Computed values

TaScCa2O6 (space group I4/m, #87) by BEEF-vdW -> theoretical Eg 3.68 eV
Hf3Si2 (space group P4/mbm, #127), +1% isotropic strain within the (001) plane by DFT-PBEsol (remark: without LO-TO splitting) -> highest Γ-point phonon frequency 405 cm-1
AlCuRhPt (space group P42/mmc, #131) by optB88-vdW -> density of electronic states g(E) within roughly 0.2 eV on either side of the Fermi level 0.500 states/eV per atom
GeV2C2Sn (space group P3m1), on the lattice of GeSi2C2Sn by DFT-HSE06 -> theoretical Eg 0.00 eV
InPdMg5 (space group P4/mmm, #123) by BLYP -> formation energy per atom -0.35 eV/atom
Ag2GeS3 (space group Cmc21, #36) by DFT-r2SCAN -> mass density 4.759 g cm⁻³, mean nearest-neighbour (NN) spacing 2.311 Å, length of lattice vector a 11.82 Å, b-axis lattice constant 7.038 Å, c-axis lattice parameter 6.449 Å, average Ag-site bond length (4 nearest neighbors) 2.557 Å [experiment: density = 4.828 g/cm³ (orthorhombic, calculated from lattice parameters, X-ray), a = 11.791, b = 7.079, c = 6.344 Å (diffraction, on the paper's own axes)]
Si3C2Ge (space group I-4m2), +1.5% biaxial strain in the (100) plane by DFT-r2SCAN -> V/N 13.4 Å³/atom
Rh2MnSc (space group P4/mmm, #123) by optPBE-vdW -> V/N 15.4 Å³/atom
Cu2RhAu (space group P4/mmm, #123) by DFT-HSE06 (remark: doubtful: it relaxed to a cell whose proportions differ from the given one's by over 8%; without LO-TO splitting) -> highest Γ-point phonon frequency 228 cm-1
InNi2La (space group R-3m, #166) by DFT-r2SCAN -> V/N 20.1 Å³/atom
LiTlS (space group P3m1), +2.25% shear strain between [0001] and [1-100] by AM05 -> mean clamped-ion dielectric constant 6.474, n_avg (long-wavelength limit, mean over directions) 2.544
Zr2TeSe (space group Imma) by HSE12 (remark: doubtful: it includes the strain energy of another functional's geometry) -> mixing energy relative to ZrTe and ZrSe in the P4/nmm structure 20.15 meV/atom